At the LDA level, Ag4Ga4SeSTe6 (Pm) (remark: doubtful: it includes the strain energy of another functional's geometry) shows a ΔH_f of -0.13 eV per atom. According to HSE06, Rh2Co3PtAl2 (Pmmm) has a near-Fermi-level density of states (DOS, window half-width ≈ 0.2 eV) of 0.273 states/eV per atom, a spin polarization near the Fermi level of -29.46 % and a largest local spin magnetic moment μ_spin of 2.162 μ_B. According to GGA-PBEsol, HfMo6P4 (P-6m2) has a ΔH_f of -0.66 eV per atom. According to r2SCAN+rVV10, C10H2F4O2Se (P-1) has a theoretical direct band gap of 3.169 eV. According to PBEsol+DMFT, Ti2SnP (P6_3/mmc) has a highest long-lived on-site d-electron moment in the paramagnetic (PM) phase of 0.169 μ_B, an instantaneous d-shell moment (maximum over sites) of 1.651 μ_B and a quasiparticle mass renormalisation of 1.216. According to SCAN+rVV10, BaSr2FeO5 (Immm) (spins ferromagnetic) (remark: doubtful: the k-mesh, or the interpolation on it, may be too coarse) has a largest local spin magnetic moment μ_spin of 2.454 μ_B. According to r2SCAN+D3(BJ), MoClI3 (P6_3mc) has a V/N of 41.2 Å³/atom. At the LDA level, PbIn2O4 (Fd-3m) (on the lattice of CaIn2O4) shows a theoretical direct band gap of 2.279 eV. At the r²SCAN level, BaEu2Cu6Al3 (C2/m) (+3.6% biaxial strain in the (010) plane) shows a magnetic moment per atom of 1.23 μ_B/atom. At the BLYP level, AgCu5 (P-62m) shows a K_0 of 123 GPa. According to CHGNet 0.3.0 (machine-learned potential), discandium carbide (P-3m1) (-2.25% biaxial strain in the (0001) plane) has a strain energy per atom of 9.047 meV atom⁻¹ and a mean biaxial stress (tension positive) of -3.592 GPa. According to optB88-vdW, In4Te2SeS (R3m) (+2.25% biaxial strain in the (0001) plane) (remark: doubtful: the gap is so narrow that the bands may be crossed or inverted) has a theoretical band gap of 0.07 eV. At the SevenNet-0 (machine-learned potential) level, IrCu12Ga3 (P4/mmm) shows a Hill shear modulus of 23.31 GPa, a VRH Young's modulus of 65.80 GPa, a second-order elastic constant C11 of 146.2 GPa, a second-order elastic constant C12 of 112.4 GPa, a second-order elastic constant C13 of 114.2 GPa and a second-order elastic constant C33 of 138.0 GPa. At the TM level, YCoNi3Sn6 (Cm) (-1% biaxial strain in the (001) plane) shows a theoretical band gap of 0.00 eV. According to rev-vdW-DF2, CdAg2C2O6 (P-3) (remark: doubtful) has a hole conductivity effective mass (directional harmonic mean) of 1.974 m_0. At the r²SCAN level, La4RhAg3 (Pmm2) (remark: without LO-TO splitting) shows an ω_max(Γ) of 135 cm-1. At the PBEsol+D3(BJ) level, Mg2GaBiO6 (R3) shows a hole conductivity effective mass (directional harmonic mean) of 1.964 m_0. At the GGA-PBEsol level, YScPt2 (P4/mmm) shows a second-order elastic constant C13 of 115.6 GPa, a second-order elastic constant C33 of 192.0 GPa, a second-order elastic constant C44 of 46.44 GPa, a Hill-averaged Poisson ratio of 0.363, a polycrystalline longitudinal sound velocity of 4.062 km s⁻¹ and an isotropic aggregate V_S of 1.885 km s⁻¹. At the MACE-MPA-0 (machine-learned potential) level, Ta3Co4Cu (Pmmm) shows a K_0 of 209 GPa. According to LDA, Ni3In2Se2 shandite has a near-Fermi-level density of states (DOS, window half-width ≈ 0.2 eV) of 0.539 states/eV per atom. According to r²SCAN, Lu3Zn4Si2 (P-62m) has a second-order elastic constant C33 of 176.4 GPa, a second-order elastic constant C44 of 93.52 GPa, a Hill-averaged Poisson ratio of 0.203, a polycrystalline longitudinal sound velocity of 4.645 km s⁻¹, an isotropic aggregate V_S of 2.835 km s⁻¹ and an elastic-constant Debye temperature T_D of 358.0 K. At the WC level, PbVS3 (Cmc2_1) (on the lattice of BaVS3) shows a magnetic moment per atom of 0.14 μ_B/atom. According to MACE-MPA-0 (machine-learned potential), Mn3Sb (Cmcm) has a ΔH_f of 0.04 eV per atom. At the PET-MAD-S 1.6 (machine-learned potential) level, YSc2Pd3 (P4/mmm) (+0.8% biaxial strain in the (001) plane) shows a V/N of 19.2 Å³/atom. At the r2SCAN+rVV10 level, hcp iron shows a V/N of 9.8 Å³/atom. As measured, Fe (Im-3m) has a volume of 11.64 Å³/atom (10 K, diffraction). At the HISS level, MgRuAl (Amm2) shows a V/N of 14.6 Å³/atom. According to HSE06+D3, Hf2TeOH2Br2 (Pm) has a theoretical direct band gap of 2.011 eV and a median energy of optical transitions of 6.574 eV. According to EV93, AlGa3S4Br4 (Cm) (on the lattice of AlGa3S4I4) (remark: doubtful) has a hole conductivity effective mass (directional harmonic mean) of 1.742 m_0. At the vdW-DF-cx level, MnIr2Sn4 (R-3m) (remark: not the ground state) shows a magnetic moment per atom of 0.48 μ_B/atom. At the HSE06 level, ZnIn2GeO6 (R3) (-0.8% uniaxial strain along [0001]) shows a theoretical direct band gap of 3.394 eV, a strain energy per atom of 0.511 meV atom⁻¹ and an axial stress under uniaxial loading (tensile positive) of -1.473 GPa. At the AM05 level, PbCo2F6 (P-31m) (remark: doubtful: it includes the strain energy of another functional's geometry) shows a ΔH_f of -1.75 eV per atom. At the rev-vdW-DF2 level, HfMo2S8 (P-3m1) (remark: doubtful: it relaxed to a cell whose proportions differ from the given one's by over 8%) shows a V/N of 24.8 Å³/atom.